Simulation summary

compound & symmetry & system & functional & result & expt. \\
\hline
CoPtNi₂ intermetallic & R3̄m, #166 & - & EAM (force field) & arithmetic mean of the Voigt and Reuss shear moduli 59.50 GPa; Young's modulus (Voigt–Reuss–Hill average) 161.0 GPa; C11 282.6 GPa; C12 147.5 GPa; C13 124.2 GPa; C33 286.7 GPa & - \\
Pt₃TeSSe₄ & - & nanosheet, +1.6% uniaxial strain along the shortest lattice vector & SCAN & computed band gap E_g 1.44 eV & - \\
RuNiAl2 & P4/mmm & - & DFT-PBEsol & mean atomic volume 12.5 Å3/atom & - \\
Mg₁₀ZnPb intermetallic & P6̄2m, #189 & +0.75% equibiaxial strain in (0001) & DFT-PBEsol & mean atomic volume 22.3 Å3/atom & - \\
Ge₂O₃H₂ & R3̄, #148 & - & HSE06@PBE & computed band gap E_g 6.05 eV & - \\
Zn2GeSiN4 & P21 & -0.5% biaxial strain in the (001) plane & DFT (LDA) & strain energy E_s 0.726 meV/atom; ⟨σ_∥⟩ (tension positive) -2.049 GPa & - \\
NaLi₃H₄ (sodium lithium hydride) & Pmmm, #47 & -0.75% equibiaxial strain in (100) & DFT-PBE & computed lowest direct bandgap 3.511 eV & - \\
MgTiO3 & I4/mcm & - & MACE-MPA-0 (machine-learned potential) & maximum zone-centre vibrational frequency of the computational cell 882.9 cm⁻¹ & - \\
Hg₆S₃SeTe₂ & P3m1, #156 & in the Cd₆S₃SeTe₂ lattice & DFT-PBEsol & computed band gap E_g 0.00 eV & - \\
cesium scandium double molybdate & P3̄m1, #164 & +0.5% [11̄00] uniaxial strain & DFT-PBE & mean transverse normal strain -0.180 % & - \\
BeZn₃Te₄ (beryllium zinc telluride) & Cm, #8 & +3% [001] uniaxial strain & DFT-PBE & strain energy E_s 5.081 meV/atom; uniaxial stress σ (positive in tension) 1.995 GPa & - \\
boron nitride & P6̄m2, #187 & -1% equibiaxial strain in (0001) & rev-vdW-DF2 & strain energy E_s 6.272 meV/atom; ⟨σ_∥⟩ (tension positive) -11.37 GPa & - \\
cubic potassium tantalum oxide & - & - & HSE06@PBE & computed lowest direct bandgap 4.564 eV & smallest direct gap = 4.15 eV (295 K, spectroscopic ellipsometry) \\
NbTiSiGe & Pmmm, #47 & pressure: 5 GPa & DFT-PBE & density of states within about 0.2 eV of the Fermi energy 0.593 states/eV per atom; mean carrier speed at the Fermi energy 4.659 10⁵ m/s & - \\
SnSi₃Ge₄ & P4̄3m, #215 & -2.25% equibiaxial strain in (111) & B3PW91 & computed band gap E_g 1.17 eV & - \\
defect chalcopyrite CdAl2S4 & I-4 & +2% biaxial strain in the (110) plane, other dimensions held & rev-vdW-DF2 & strain energy E_s 5.595 meV/atom; ⟨σ_∥⟩ (tension positive) 1.919 GPa & - \\